Simulation summary

compound, symmetry, system, method, remark, result, measured
Ag2MnTeO6, R3, -, DFT (r2SCAN), -, cell volume per atom 12.7 Å³ per atom, -
ordered YCuSe0.75S0.25Te, No. 6, -, SG4, doubtful: it includes the strain energy of another functional's geometry, heat of formation -1.00 eV/atom, -
C3H9IPb, P21/m, -, DFT (LDA), -, computed direct band gap 2.837 eV, -
NbAl5, No. 155, -, DFT (PBEsol), -, frequency of the lowest Γ-point optical mode (negative values denote imaginary frequencies) 153.9 cm-1, -
copper germanium sulfide, No. 44, +1.5% biaxial strain in the (100) plane, hybrid DFT (HSE06), doubtful, computed direct band gap 0.752 eV, unstrained Cu2GeS3 (Cc): band gap = 1.59 eV (exciton photoluminescence)
ZrAgGa, P-62m, -, DFT (LDA), -, computed band gap 0.00 eV, -
PtSi4, No. 68, -, hybrid DFT (HSE06), doubtful: it includes the strain energy of another functional's geometry, heat of formation -0.19 eV/atom, -
Cu3Au-type HfPt3, -, -, hybrid DFT (HSE06), -, cell volume per atom 16.0 Å³ per atom, HfPt3 (P63/mmc): volume = 15.83 Å³/atom (diffraction)
Ba2CaSb2, P-3m1, -, DFT (LDA), -, polycrystalline shear modulus in the Voigt-Reuss-Hill approximation 10.23 GPa; Young's modulus (Voigt–Reuss–Hill average) 27.70 GPa; elastic tensor component C11 46.11 GPa; elastic tensor component C12 30.90 GPa; elastic tensor component C13 18.74 GPa; elastic tensor component C33 55.79 GPa, -
LiCuZnHfS4, No. 16, +1% uniaxial strain along [010], hybrid DFT (HSE06), -, d_max from Li to its first coordination shell 2.405 angstrom; avg. transverse strain εT -0.355 %, -
MgY2S3, No. 164, -, DFT (r2SCAN), -, DOS near EF (about ±0.2 eV) 0.276 states/eV per atom; polycrystalline shear modulus in the Voigt-Reuss-Hill approximation 48.30 GPa; Young's modulus (Voigt–Reuss–Hill average) 122.4 GPa; elastic tensor component C11 143.0 GPa; elastic tensor component C12 49.90 GPa; elastic tensor component C13 65.75 GPa, -
dimorphite (As4S3), Pnma, -, HSE06+D3, -, cell volume per atom 28.8 Å³ per atom, volume = 26.28 Å³/atom (diffraction)